Al3 As2 Sb1 [I-4m2, No. 119] / DFT-LDA / elastic constant C13 51.05 GPa / elastic constant C33 99.42 GPa / elastic constant C44 47.27 GPa / νH 0.269 / theoretical Vickers hardness (Hv, empirical model) 5.580 GPa / isotropic aggregate VP 5.386 km s⁻¹
W2CSi [P-6m2] / r2SCAN meta-GGA / elastic constant C13 205.9 GPa / elastic constant C33 605.9 GPa / elastic constant C44 236.8 GPa / isotropically averaged Drude plasma energy 4.218 eV / intraband plasma energy for polarisation parallel to the basal plane 3.538 eV / Drude plasma frequency for light polarized along c 5.324 eV
AlB2N3 [I-4m2], +1.6% biaxial strain in the (001) plane / GGA-PBEsol / elastic constant C13 164.5 GPa / elastic constant C33 553.9 GPa / elastic constant C44 240.8 GPa / energy relative to the unstrained structure 6.759 meV atom⁻¹ / mean biaxial stress (tension positive) 9.200 GPa / νH 0.190
Al1 Ni1 [R-3m, No. 166] / GGA-PBEsol / elastic constant C13 92.38 GPa / elastic constant C33 352.1 GPa / elastic constant C44 68.91 GPa / νH 0.313 / isotropic aggregate VP 6.474 km s⁻¹ / polycrystalline shear wave velocity 3.379 km s⁻¹ [experiment: Al1 Ni1 (Pm-3m): Poisson's ratio = 0.307]